Simulation summary

NaLiB2O4 in I-4, No. 82 (-1.2% uniaxial strain parallel to [110]) was studied in SCAN, where its effective mass of electrons equals 0.64 mₑ.
Within rSCAN, Cd4MgSe5 in I-4m2 is found to have an effective mass of electrons of 0.12 mₑ.
Na3NbO8 in I-42m, No. 121 was studied in DFT (PBE) (remark: doubtful), where its effective mass of electrons equals 2.41 mₑ.
MgVO3 in Cmcm, No. 63 was studied in vdW-DF (remark: doubtful), where its effective mass of electrons equals 2.36 mₑ.
Within revPBE, cubic SrTiO3 in Pm-3m is found to have an effective mass of electrons of 0.58 mₑ. Experiment gives SrTiO3 (Pm-3m) an electron mass of 1.8 mₑ (roughly, a density-of-states mass, at light doping, below 9 K, from the electronic specific heat, on Nb-doped single crystals).
kyanite (Al2SiO5) in P-1 (-3% uniaxial strain along [001]) was studied in r2SCAN meta-GGA, where its effective mass of electrons equals 0.42 mₑ.
Within vdW-DF-cx, SiWO5 in I4mm, No. 107 (remark: doubtful) is found to have an effective mass of electrons of 1.06 mₑ.
YAl3InN5 in Imm2 was studied in DFT (PBEsol), where its effective mass of electrons equals 0.43 mₑ.
InGa4YN6 in P3m1, No. 156 (-0.5% biaxial strain parallel to (0001)) was studied in DFT (PBEsol), where its effective mass of electrons equals 0.15 mₑ.
Within r2SCAN meta-GGA, Pb4SSeTe2 in Pmm2, No. 25 (-1.6% biaxial strain parallel to (001)) (remark: doubtful: the result may have an error that comes from the set-up or the analysis) is found to have an effective mass of electrons of 0.17 mₑ.
Within rSCAN, GaAl6PAs6 in Cm (remark: doubtful) is found to have an effective mass of electrons of 0.33 mₑ.
Pb3HfZrTiO9 in P3m1 was studied in GLLB-SC (remark: doubtful), where its effective mass of electrons equals 0.51 mₑ.